Computed values

As measured, unstrained AgHgAsS3 (Cc) has a band gap of 1.9 eV (powder). laffittite (AgHgAsS$_{3}$) (under biaxial strain of -0.5% in the (001) plane) was studied in HSE06@PBE, where its calculated E$_{gap}$ equals 2.03 eV.
ScGa3O6 (space group Cm) (+2.4% biaxial strain in the (001) plane) was studied in PBEsol, where its atomic volume equals 10.8 Å^3/atom.